{"compound": "TaMoO4", "space_group": "Pm, No. 6", "system": "2D slab, 1 layer", "method": "DFT-LDA", "calculated energy gap [eV]": 0.0}
{"compound": "WNb", "space_group": "Cmmm, No. 65", "system": "(010)-oriented surface, 13.7 Å film", "method": "r²SCAN", "calculated energy gap [eV]": 0.0}
{"compound": "In2AlGaZn2O8", "space_group": "R3m, No. 160", "method": "LDA+U", "calculated energy gap [eV]": 2.0}
{"compound": "ScAlN2", "system": "(11-20)-oriented film, about 9 Å thick ({110} on the underlying cubic axes), with In for the outermost Al", "method": "PW91", "calculated energy gap [eV]": 0.5}
{"compound": "scheelite calcium tungsten oxide", "system": "(001)-oriented surface, 5.8 Å film", "method": "GGA-PBE", "calculated energy gap [eV]": 4.3}
{"compound": "WMoS3Se", "space_group": "Pm", "system": "sheet, 3 layers", "method": "DFT-LDA", "calculated energy gap [eV]": 0.6}
{"compound": "ZrSnSe3S", "system": "sheet", "method": "RPBE", "calculated energy gap [eV]": 0.0}
{"compound": "Hf3ZrSSe7", "space_group": "Cm", "system": "sheet, 2 layers", "method": "HSE06@PBE", "calculated energy gap [eV]": 1.2}
{"compound": "Mg2ZnCl6", "system": "2D slab", "method": "HSE", "calculated energy gap [eV]": 6.5}
{"compound": "gallium(II) telluride", "space_group": "R3m, No. 160", "system": "2D slab, 3 layers", "method": "HSE06@PBE", "calculated energy gap [eV]": 1.0, "experiment": "GaTe (C2/m): band gap = 1.67 eV (nanostructure, 4 layers, room-temperature photoluminescence peak)"}
{"compound": "SnSiO4", "space_group": "Cmmm, No. 65", "system": "(010)-oriented surface, 6.4 Å film", "method": "PBE0@PBE", "calculated energy gap [eV]": 4.3}
{"compound": "TiGe2SiO8", "space_group": "Pmmn, No. 59", "method": "GGA-PBEsol", "calculated energy gap [eV]": 1.6}
{"compound": "hafnium zirconate", "space_group": "P2_1, No. 4", "system": "(100)-oriented surface, 5.0 Å film", "method": "GGA-PBE", "calculated energy gap [eV]": 3.4}
{"compound": "B2 PdAl", "space_group": "Pm-3m", "system": "(110) surface, 8.7 Å film", "method": "LDA (VWN)", "calculated energy gap [eV]": 0.0}
{"compound": "MoSTe", "system": "2D slab", "method": "HSE", "calculated energy gap [eV]": 1.7}
{"compound": "Hf2ZrS2Se2Te2", "space_group": "C2, No. 5", "method": "HSE", "calculated energy gap [eV]": 0.8}
{"compound": "CdZnPbO4", "space_group": "Pmma", "method": "HSE", "calculated energy gap [eV]": 1.1}
{"compound": "indium(III) antimonide", "system": "(110)-oriented film, about 9 Å thick, with As for the outermost Sb", "method": "PBE+D3", "calculated energy gap [eV]": 0.6}
{"compound": "elemental silicon", "method": "HSE", "calculated energy gap [eV]": 1.1, "experiment": "band gap = 1.12 eV (diamond structure)"}
{"compound": "Co2AsSb", "space_group": "Cm, No. 8", "system": "(010)-oriented surface, 16.4 Å film", "method": "GGA-PBEsol", "calculated energy gap [eV]": 0.0}
{"compound": "La3LuO4Cl4", "space_group": "I4mm, No. 107", "method": "GGA-PBE", "calculated energy gap [eV]": 4.2}
{"compound": "Hf4PtCd", "system": "(100)-oriented film, about 12 Å thick ({001} on the underlying tetragonal axes), with Zr for the outermost Hf", "method": "GGA-PBE", "calculated energy gap [eV]": 0.0}
{"compound": "rutile germanium oxide", "system": "(101)-oriented surface, 4.8 Å film", "method": "HSE06@PBE", "calculated energy gap [eV]": 5.4, "experiment": "bulk GeO2 (rutile, P42/mnm): band gap = 4.6 eV"}
{"compound": "PbCdSSe", "space_group": "P3m1", "system": "(11-20) surface, 8.1 Å film", "method": "r²SCAN", "calculated energy gap [eV]": 1.8}